How well do first-principles methods describe Sr5Nb4O15 (P-3c1)?

### Volume
| source | value | notes |
|---|---|---|
| experiment | 13.30 Å³/atom | 293 K, diffraction |
| DFT (LDA) | 12.71 Å³/atom | calculated |
| revPBE | 13.96 Å³/atom | calculated |
| B3LYP | 13.67 Å³/atom | calculated |
| HSEsol | 12.91 Å³/atom | calculated |
| r2SCAN0 | 13.1 Å³/atom | calculated |
| BLYP | 14.1 Å³/atom | calculated |
| DFT (PBEsol) | 13.11 Å³/atom | calculated |
| DFT (PBE) | 13.64 Å³/atom | calculated |
| PBE0 | 13.25 Å³/atom | calculated |
| PBE+D3 | 13.32 Å³/atom | calculated |
| r2SCANh | 13.23 Å³/atom | calculated |
| hybrid DFT (HSE06) | 13.26 Å³/atom | calculated |
| r2SCAN+D3 | 13.18 Å³/atom | calculated |
| DFT (r2SCAN) | 13.32 Å³/atom | calculated |

### Lattice constant a
| source | value | notes |
|---|---|---|
| experiment | 5.666 Å | 293 K, diffraction |
| experiment | 5.655 Å | powder X-ray diffraction |
| HSE06+D3 | 5.609 Å | calculated |
| DFT (PBE) | 5.708 Å | calculated |
| PBE0 | 5.654 Å | calculated |
| RPBE | 5.759 Å | calculated |
| revPBE | 5.745 Å | calculated |
| hybrid DFT (HSE06) | 5.654 Å | calculated |
| r2SCAN+D4 | 5.662 Å | calculated |
| DFT (PBEsol) | 5.643 Å | calculated |
| PBE+D3 | 5.673 Å | calculated |
| DFT (LDA) | 5.593 Å | calculated |
| DFT (r2SCAN) | 5.671 Å | calculated |
| r2SCAN+rVV10 | 5.656 Å | calculated |
| r2SCANh | 5.657 Å | calculated |
| HSEsol | 5.61 Å | calculated |